{"compound": "MoTaS₂Se₂", "space_group": "Pmc2₁, no. 26", "system": "freestanding sheet, 1 monolayer", "method": "r2SCAN+D3(BJ)", "remark": "doubtful", "workfunction [eV]": 5.85}
{"compound": "PdLiH (110)", "space_group": "P4/mmm, no. 123", "system": "15.6-Å-thick slab", "method": "r2SCAN+SOC", "workfunction [eV]": 3.38}
{"compound": "Pd₂RhFe₃ (100)", "space_group": "Cmmm, no. 65", "system": "3.8-Å-thick slab", "method": "DFT-PBEsol", "workfunction [eV]": 4.83}
{"compound": "CuPt₃ (101̄0)", "space_group": "R3̄m, no. 166", "system": "3.9-Å-thick slab", "method": "DFT-PBEsol", "workfunction [eV]": 5.60}
{"compound": "NiTiGeSi (100)", "space_group": "Pmn2₁, no. 31", "system": "3.8-Å-thick slab", "method": "DFT-PBEsol", "workfunction [eV]": 4.59}
{"compound": "Al₂AgAu₂Ca (112̄0)", "space_group": "P3̄m1, no. 164", "system": "8.9-Å-thick slab", "method": "DFT-PBEsol", "workfunction [eV]": 4.20}
{"compound": "BiAu (101̄0)", "space_group": "P6₃/mmc, no. 194", "system": "7.9-Å-thick slab", "method": "DFT-r2SCAN", "workfunction [eV]": 3.88}
{"compound": "Nb₃C₂ (0001)", "space_group": "R3̄c, no. 167", "system": "12.5-Å-thick slab", "method": "r2SCAN+SOC", "workfunction [eV]": 4.71}
{"compound": "Pt₂CoHf (100)", "space_group": "I4/mmm, no. 139", "system": "3.9-Å-thick slab", "method": "DFT-PBEsol", "workfunction [eV]": 4.52}
{"compound": "V₂ScB₆ (101̄0)", "space_group": "P6/mmm, no. 191", "system": "18.1-Å-thick slab", "method": "DFT (LDA)", "workfunction [eV]": 5.80}
{"compound": "Ag3InSn2", "space_group": "Cmcm", "system": "(010) surface, 8.5 Å film", "method": "DFT (LDA)", "workfunction [eV]": 4.59}
{"compound": "AuMn₂N (112̄0)", "space_group": "R3̄m, no. 166", "system": "8.6-Å-thick slab", "method": "DFT (LDA)", "workfunction [eV]": 4.68}
{"compound": "Zr₂HfCN₂ (110)", "space_group": "I4/mmm, no. 139", "system": "11.4-Å-thick slab", "method": "DFT (LDA)", "workfunction [eV]": 2.95}
{"compound": "Pt3Pd2Cu", "space_group": "P-3m1", "system": "(10-10) surface, 4.7 Å film", "method": "DFT (LDA)", "workfunction [eV]": 5.81}
{"compound": "NbMn2S6", "system": "O substituting for S (next to 1 Mn and 2 Nb) in a sheet, 1 in 18", "method": "DFT-r2SCAN", "remark": "doubtful", "workfunction [eV]": 5.46}
{"compound": "Rh₂Mg (101̄0)", "space_group": "P6₃/mmc, no. 194", "system": "13.2-Å-thick slab", "method": "DFT-HSE06", "workfunction [eV]": 3.93}
{"compound": "SnAuLa (110)", "space_group": "F4̄3m, no. 216", "system": "12.2-Å-thick slab", "method": "DFT-PBEsol", "workfunction [eV]": 3.44}
{"compound": "iron disilicide (110)", "space_group": "Fm3̄m, no. 225", "system": "5.7-Å-thick slab", "method": "DFT-PBEsol", "workfunction [eV]": 4.86, "experimental value": "FeSi2 (Cmce): work function = 4.7 eV (film, ultraviolet photoelectron spectroscopy)"}
{"compound": "Pd₁₃Rh₂ (010)", "space_group": "P1̄, no. 2", "system": "11.6-Å-thick slab", "method": "DFT-HSE06", "workfunction [eV]": 4.84}
{"compound": "GaCu₂Ca₂ (010)", "space_group": "C2/c, no. 15", "system": "8.3-Å-thick slab", "method": "DFT-r2SCAN", "workfunction [eV]": 3.08}
{"compound": "Cu₃Au₄ (100)", "space_group": "I4/mmm, no. 139", "system": "4.4-Å-thick slab", "method": "r2SCAN+SOC", "workfunction [eV]": 4.72}
{"compound": "Ga₂ZnRuSc₄ (101̄0)", "space_group": "R3̄m, no. 166", "system": "4.0-Å-thick slab", "method": "DFT-HSE06", "workfunction [eV]": 3.43}
{"compound": "MoNb₂HfC₄ (010)", "space_group": "C2/m, no. 12", "system": "7.9-Å-thick slab", "method": "DFT-r2SCAN", "workfunction [eV]": 3.69}
{"compound": "Ge₉C (010)", "space_group": "Cm, no. 8", "system": "5.8-Å-thick slab", "method": "DFT-PBEsol", "workfunction [eV]": 4.81}